DFT-PBEsol predicts that InGa3Sb3As [Cm] has a volume of 28.4 Å³/atom.
DFT-PBE predicts that C2 Si1 Ta1 [No. 186] has a volume of 12.4 Å³/atom.
DFT-PBE gives Ga8 N5 P3 [No. 156] ((0001)-plane biaxial strain: -1.5%) a volume of 14.5 Å³/atom.
DFT-PBEsol predicts that Ge1 Pd2 [No. 194] has a volume of 14.6 Å³/atom.
r²SCAN+D3(BJ) predicts that C1 Hf2 Te2 [No. 139] has a volume of 25.8 Å³/atom.
DFT-PBEsol gives strontium lanthanum gallate [No. 107] (uniaxially strained by +1% along [110]) a volume of 13.2 Å³/atom.
DFT-PBEsol predicts that Ba1 Mo1 O2 S1 [No. 123] has a volume of 15.9 Å³/atom.
PET-OMat-S (machine-learned potential) predicts that Li1 Mg2 Tl1 [No. 225] has a volume of 21.3 Å³/atom. Experiment gives Li1 Mg2 Tl1 (Fm-3m) a volume of 19.97 Å³/atom (diffraction).
DFT (LDA) predicts that Co6 Ta1 Ti1 [No. 123] has a volume of 11.0 Å³/atom.
SevenNet-0 (machine-learned potential) predicts that Mo1 Si6 Ta1 W1 [No. 8] has a volume of 14.0 Å³/atom.
PBE+D3(BJ) predicts that B1 sodium hydride (uniaxially strained by -2.4% along [001]) has a volume of 13.0 Å³/atom. In the lab, unstrained NaH (Fm-3m) shows a volume of 14.53 Å³/atom (diffraction).
DFT-PBE predicts that corundum-type In2O3 [R-3c] has a volume of 13.3 Å³/atom. Experiment gives it a volume of 12.61 Å³/atom (diffraction).
DFT (LDA) predicts that Cl2 K1 Na1 [No. 164] ((0001)-plane biaxial strain: +0.75%) has a volume of 24.2 Å³/atom.
PET-OMAD-S (machine-learned potential) predicts that CaCu5-type SrCu$_{5}$ ((0001)-plane biaxial strain: -1%) has a volume of 15.1 Å³/atom. In the lab, unstrained SrCu5 (P6/mmm) shows a volume of 16.21 Å³/atom (diffraction).
MACE-MPA-0 (machine-learned potential) predicts that γ-titanium aluminide has a volume of 16.1 Å³/atom.
PET-OMAD-S (machine-learned potential) gives ScAlSb2 [P3m1] (at 4 GPa) a volume of 29.4 Å³/atom.